Formula; Symmetry; System; Theory; Remark; Result; observed
HgSe; #154; -; PBE0; -; theoretical Eg (direct) 2.640 eV; HgSe (F-43m): band gap = 0.0 eV (zero-gap material)
TiTaN2; #156; -; LDA; -; "density of states within about 0.2 eV of the Fermi energy 0.708 states/eV per atom; Fermi velocity averaged over the Fermi surface 2.813 10⁵ m/s"; -
Ni3Sn2Sb2; #12; +3% [001] uniaxial strain; r²SCAN; -; V/N 18.3 Å^3/atom; -
Li2La2Ti3S10; #139; pressure: 4 GPa; PBE; doubtful; density of states within about 0.4 eV of the Fermi energy 0.121 states/eV per atom; -
Fe4Co3Ni; #123; +2.25% shear deformation between [100] and [001]; LDA; -; "density of states within about 0.2 eV of the Fermi energy 1.064 states/eV per atom; spin polarisation in the vicinity of the Fermi level -72.57 %; maximum atom-resolved spin moment 2.658 Bohr magnetons"; -
Ca2BiNbO6; #87; -; PBE; -; theoretical Eg (direct) 1.990 eV; -
MgSnN2; #156; lattice fixed to that of MgGeN2; PET-OMat-S (machine-learned potential); -; "elastic stiffness constant C44 33.68 GPa; Voigt-Reuss-Hill Poisson ratio ν_VRH 0.393; longitudinal acoustic velocity (polycrystalline average) 7.032 km/s; shear sound speed (polycrystalline) 2.954 km/s; Debye temperature from elastic wave velocities 430.5 K"; -
SrTaZn4Sb4; #10; -; MACE-MPA-0 (machine-learned potential); -; ΔHf -0.10 eV atom⁻¹; -
AlB2P2As; #156; (10-10)-plane biaxial strain: +3%; MACE-MPA-0 (machine-learned potential); -; "energy difference ΔE with respect to the unstrained lattice 10.34 meV per atom; average in-plane stress (tensile positive) 3.546 GPa"; -
MgZn2SeTe2; #8; -; MACE-MPA-0 (machine-learned potential); without LO-TO splitting; top zone-centre optical mode 277 cm^-1; -
cubic perovskite NaMoO3; -; -; CHGNet 0.3.0 (machine-learned potential); -; V/N 12.3 Å^3/atom; -
ordered Si1.5Ge1.5N4; #9; +1.8% shear deformation between [001] and [010]; PBEsol; -; electron band mass 0.38 m_e; -
EuMn6Sn6; P6/mmm; -; PBE+U; -; ΔHf -0.06 eV atom⁻¹; -
paraelectric LiNbO3; R-3c; -3% biaxial strain in the (0001) plane; LDA; -; V/N 9.9 Å^3/atom; unstrained LiNbO3 (R-3c): volume = 10.29 Å³/atom (diffraction)
ordered Cd0.5Zn0.5S; #115; -; PBE; without LO-TO splitting; top zone-centre optical mode 292 cm^-1; -
CaSnO2; P4mm; -; rev-vdW-DF2; doubtful: the cell is unstable against strain in DFT; "elastic stiffness constant C11 70.72 GPa; elastic stiffness constant C12 76.51 GPa; elastic stiffness constant C13 21.69 GPa; elastic stiffness constant C33 23.55 GPa; elastic stiffness constant C44 5.81 GPa"; -
h-BN; -; pressure: 1.5 GPa; rSCAN; -; theoretical band gap 3.87 eV; BN (hexagonal, P63/mmc) at ambient pressure: band gap = 6.4 eV (approximate)
ordered CuIn0.5Al0.5O2; #12; -; PBE; -; electron band mass 0.48 m_e; -
LaYSc2O6; #164; -; MACE-MPA-0 (machine-learned potential); -; "GH 61.73 GPa; isotropic Young's modulus in the Voigt–Reuss–Hill (VRH) scheme 161.7 GPa; elastic stiffness constant C11 217.4 GPa; elastic stiffness constant C12 111.2 GPa; elastic stiffness constant C13 104.7 GPa; elastic stiffness constant C33 200.3 GPa"; -
ordered In0.5Al0.5N; #156; -0.5% [0001] uniaxial strain; PBEsol; -; "cell length a 3.312 Å; cell parameter along the c axis 5.421 Å; mass per unit volume 5.476 g/cm^3; average distance from each atom to its closest neighbor 1.951 Å; shortest In–X distance (X in the first shell) 2.093 Å; longest In–neighbour distance in the first coordination sphere 2.172 Å"; -
ordered Ta0.5Nb0.5SeTe; #156; -; optB88-vdW; -; ΔHf -0.58 eV atom⁻¹; -
NaCrSe2; #12; -; PBE; not the ground state; "mass per unit volume 4.607 g/cm^3; average distance from each atom to its closest neighbor 2.674 Å; cell length a 6.457 Å; lattice constant b 3.771 Å; cell parameter along the c axis 7.237 Å; lattice angle β of the conventional cell 107.7 degrees"; -
3C-SiC; #216; -; PBE; -; "Voigt-Reuss-Hill Poisson ratio ν_VRH 0.163; HV (empirical estimate) 27.90 GPa; longitudinal acoustic velocity (polycrystalline average) 12.07 km/s; shear sound speed (polycrystalline) 7.658 km/s; Debye temperature from elastic wave velocities 1143 K"; "Poisson's ratio = 0.19 (β), Knoop hardness = 2540 kgf/mm² (beta, CVD, 500 g load), longitudinal speed of sound = 11.2 km/s (cubic), Debye temperature = 1200 K (3C, 300 K); SiC (P63mc): transverse speed of sound = 7.62 km/s (ceramic, pressureless sintered Regular Hexoloy, residual porosity, density 3.152 g/cm3, ultrasonic)"
PbHg5S3Se3; #8; -; PET-MAD-S 1.6+D3(BJ) (machine-learned potential); -; V/N 28.4 Å^3/atom; -
CoCuAl3; #107; (001)-plane biaxial strain: +2%; r²SCAN; -; density of states within about 0.2 eV of the Fermi energy 0.386 states/eV per atom; -
CuAu-type NaBi; -; pressure: 0.5 GPa; PBEsol; without LO-TO splitting; top zone-centre optical mode 167 cm^-1; -
LaLuCO; R3m; -1.5% uniaxial strain along [0001]; r²SCAN; -; "energy difference ΔE with respect to the unstrained lattice 2.137 meV per atom; longitudinal stress in uniaxial tension (+) or compression (−) -2.503 GPa"; -
ordered In0.5Sc0.25Al0.25N; #121; -; vdW-DF-cx; -; electron band mass 0.23 m_e; -
TiFePt2Ni4; #47; -; LDA; -; "density of states within about 0.2 eV of the Fermi energy 0.684 states/eV per atom; spin polarisation in the vicinity of the Fermi level -31.69 %; maximum atom-resolved spin moment 2.950 Bohr magnetons"; -
ζ′-Ag2Ga; -; pressure: 1.5 GPa; LDA; doubtful; electronic DOS g(EF) 0.333 states/eV per atom; -
MnO; #166; (0001)-plane biaxial strain: -1.5%; PBEsol; -; "mh* (harmonic average over directions) 0.701 m_e; maximum atom-resolved spin moment 4.259 Bohr magnetons; average in-plane stress (tensile positive) -4.154 GPa"; unstrained MnO (NaCl type, rhombohedrally distorted, R-3m): ordered moment = 4.7 μB (for Mn)
ordered ThNBr0.5Cl0.5; #11; (001)-plane biaxial strain: -3%; r²SCAN+rVV10; -; "mh* (harmonic average over directions) 1.213 m_e; energy difference ΔE with respect to the unstrained lattice 18.24 meV per atom; average in-plane stress (tensile positive) -5.088 GPa"; -